First-principles data

crystal & symmetry & system & method & remark & result & observed \\
\hline
ZrSi3C2Ge2 & R3m, no. 160 & 16 GPa & r²SCAN & - & D(E) averaged from about 0.2 eV below to about 0.2 eV above E_F 0.302 states/eV per atom & - \\
AlB3N4 & R3m, no. 160 & - & PBE+D3 & - & mean atomic volume 7.0 Å³/atom & - \\
rutile-type MnF2 & - & biaxially strained by +3.6% in the (001) plane, cell otherwise fixed & PBEsol & not the ground state; doubtful & computed VBM–CBM gap 1.08 eV & unstrained MnF2 (rutile, P42/mnm): band gap 9.0 eV \\
CaCd2P2 & P-3m1, no. 164 & +1.6% strain along the [11-20] axis, no transverse cell relaxation & MACE-MPA-0 (machine-learned potential) & - & E(ε) − E(0) 1.892 meV per atom; uniaxial normal stress (compression negative) 1.621 GPa & - \\
HfZr3O8 & P-4m2, no. 115 & biaxially strained by +0.75% in the (100) plane & GW (G0W0 from PBEsol) & - & computed minimum vertical band gap 5.764 eV & - \\
HfZrO4 & P-4m2, no. 115 & biaxially strained by -1.2% in the (001) plane & PET-OMAD-S (machine-learned potential) & - & E(ε) − E(0) 5.585 meV per atom; mean in-plane stress (negative in compression) -6.924 GPa & - \\
Bi3AsSeTe5 & Cm, no. 8 & - & PET-OMAD-S (machine-learned potential) & without LO-TO splitting & maximum zone-center phonon frequency (no LO-TO splitting) 163 cm^-1 & - \\
VN & P63/mmc, no. 194 & - & MACE-MPA-0 (machine-learned potential) & - & mean atomic volume 8.9 Å³/atom & VN (Fm-3m): volume 8.77 Å³/atom (diffraction) \\
ZrMo3N4 & P2/m, no. 10 & - & MACE-MPA-0 (machine-learned potential) & - & bulk elastic modulus 339 GPa & - \\
Fe2OSe & P4/mmm & - & LDA & not the ground state & formation energy -0.59 eV atom⁻¹ & - \\
TiCoCu2 & P4mm, no. 99 & - & MACE-MPA-0 (machine-learned potential) & - & C44 67.71 GPa; Poisson's ratio from the Hill-averaged bulk and shear moduli 0.385 & - \\
Ag5NiSn2 & Pm, no. 6 & biaxially strained by +3.6% in the (100) plane, cell otherwise fixed & PBEsol & - & D(E) averaged from about 0.4 eV below to about 0.4 eV above E_F 0.418 states/eV per atom; E(ε) − E(0) 28.52 meV per atom; mean in-plane stress (negative in compression) 6.569 GPa & - \\
SnPtS4 & - & free-standing 2D crystal, uniaxial strain of +1% parallel to the shortest primitive vector & BLYP & - & direction-averaged hole mass m_h (harmonic mean) 0.556 mₑ; E(ε) − E(0) 0.823 meV per atom; uniaxial stress (tension positive) 0.736 N/m & - \\
Fe5Ni & P-6m2 & on the lattice of Ru5Ni & LDA & - & D(E) averaged from about 0.2 eV below to about 0.2 eV above E_F 1.510 states/eV per atom; spin polarization near the Fermi level -67.93 %; largest atomic spin magnetic moment 2.625 Bohr magnetons & - \\
HfGe2SiO8 & P2, no. 3 & - & SevenNet-l3i5 (machine-learned potential) & - & G_Hill 88.17 GPa; VRH Young's modulus 232.7 GPa; Poisson's ratio from the Hill-averaged bulk and shear moduli 0.320; longitudinal wave velocity of the polycrystalline aggregate 6.981 km/s; isotropic aggregate V_S 3.594 km/s; Debye temperature from elastic wave velocities 561.3 K & - \\
Sc2InGa3N6 & Pm, no. 6 & biaxially strained by -1% in the (001) plane & PBEsol & - & computed VBM–CBM gap 0.43 eV & - \\